SrSi2O5 (Cmce) | r2SCAN meta-GGA | computed energy gap: 5.19 eV
CsBF4 (Pnma) | HSE06 hybrid DFT | computed energy gap: 10.23 eV
RhSbAs (P21/c) | HSE06 hybrid DFT | computed energy gap: 0.59 eV [experiment: band gap = 0.4 eV (ceramic, 300 to 500 K, thermal gap, approximate, resistivity vs temperature)]
Pr7CrNb8O32 (C2) | HSE06 hybrid DFT (remark: 4f levels left out) | computed energy gap: 4.07 eV
potassium neodymium silver sulfide (KNd2AgS4) (Cmcm) | an optimally tuned hybrid (remark: 4f levels left out) | computed energy gap: 2.65 eV
MgZnSnO4 (P4122) | HSE06 hybrid DFT | computed energy gap: 4.03 eV
ordered Ba0.5Sr0.5Hf0.5Zr0.5O3 (F-43m) | DD-RSH-CAM with spin-orbit coupling | computed energy gap: 6.18 eV
Ge3Te2Se (P-3m1) | HSE06 hybrid DFT | computed energy gap: 0.42 eV
dolomite-type SrSn(BO3)2 | r²SCAN+rVV10 | computed energy gap: 4.64 eV
Pd4Au3Ga (I4/mmm) | r2SCAN meta-GGA | computed energy gap: 0.00 eV
zinc-blende aluminium phosphide | HSE06 hybrid DFT | computed energy gap: 2.29 eV [experiment: band gap = 2.52 eV (0 K, indirect)]
potassium calcium phosphide (KCaP) (P4/nmm) | HSE06 hybrid DFT | computed energy gap: 2.41 eV
hafnium zirconium nitride (HfZr2N4) (Cmcm) | HSE06 hybrid DFT | computed energy gap: 0.70 eV
AgCuZnSiTe4 (I-4) | DD-r²SCANH with spin-orbit coupling | computed energy gap: 0.76 eV
sodium zinc fluoride (NaZn2F5) (Cmcm) | HSE06 hybrid DFT | computed energy gap: 6.23 eV
Ce2NiRh3 intermetallic (R-3m) | r2SCAN meta-GGA | computed energy gap: 0.00 eV
CaNb2O4 (Pbcm) | r2SCAN meta-GGA | computed energy gap: 1.52 eV
CuCd2GaSe4 (I-42m) | DD-r²SCANH with spin-orbit coupling | computed energy gap: 1.27 eV
calcium niobium oxide (Ca4Nb6O19) (I23) | HSE06 hybrid DFT | computed energy gap: 3.53 eV
ordered Hf0.25Ti0.75C (Pm-3m) | r2SCAN meta-GGA | computed energy gap: 0.00 eV
X2-lutetium orthosilicate | DD-r²SCANH with spin-orbit coupling | computed energy gap: 7.71 eV [experiment: optical gap = 6.6 eV (8 K)]
K8Li8Pb7AlF48 (C2) | PBE0 | computed energy gap: 3.87 eV
Sb8Te3 (R-3m) | r²SCAN+D4 | computed energy gap: 0.00 eV
barium trimolybdate (P21/c) | G0W0 with spin-orbit coupling | computed energy gap: 4.22 eV